SevenNet-0 (machine-learned potential) predicts that SrCaRu2O6 (I-42m) (+2% uniaxial strain along [100]) has a volume of 12 A^3/atom.

DFT (PBE) predicts that the samarium vanadium carbide SmVC₂ (P6₃/mmc) has a volume of 13 A^3/atom.

DFT (PBE) gives Ba3Y2S6 (I4/mmm) a volume of 31 A^3/atom.

MACE-MPA-0 (machine-learned potential) gives Y$_2$Sc$_2$AlInAs$_6$ (P2/m) a volume of 22 A^3/atom.

DFT (PBE) predicts that CaV2O6 (C2/m) (at 3 GPa) has a volume of 13 A^3/atom.

r2SCAN meta-GGA predicts that Pb$_2$HfSnO$_6$ (P4/mmm) has a volume of 14 A^3/atom.

DFT (PBEsol) gives CdSiCS (P3m1) a volume of 15 A^3/atom.

r2SCAN meta-GGA gives omega-phase Zr a volume of 23 A^3/atom. In the lab, Zr (Im-3m) shows a volume of 23.72 Å³/atom (diffraction).

r²SCAN+rVV10 predicts that SnTiTe$_4$ (P$\bar{3}$m1) (at a pressure of 4.5 GPa) has a volume of 27 A^3/atom.

PBE+D3(BJ) gives 3R β-In$_2$Se$_3$ a volume of 25 A^3/atom. Measurements on In2Se3 (R-3m) find a volume of 27.85 Å³/atom (diffraction).

PET-OMat-S (machine-learned potential) gives Nb$_2$VN$_3$ (Pmn2$_1$) a volume of 10 A^3/atom.

SevenNet-l3i5 (machine-learned potential) gives MnFe2Pt4Ni5 (Pmmm) (-1% uniaxial strain along [100]) a volume of 13 A^3/atom.

DFT (PBEsol) predicts that Na$_4$MnN$_2$S (P4/mmm) has a volume of 15 A^3/atom.

PBE+D3(BJ) gives ordered AlAs$_{0.5}$Sb$_{0.5}$ (R3m) a volume of 26 A^3/atom.

SevenNet-0 (machine-learned potential) gives Co$_3$Pd (Imm2) a volume of 12 A^3/atom.

DFT (PBE) predicts that cubic Laves phase NbCo$_2$ (+3% (001) biaxial strain) has a volume of 13 A^3/atom. As measured, unstrained NbCo2 (Fd-3m) has a volume of 12.95 Å³/atom (diffraction).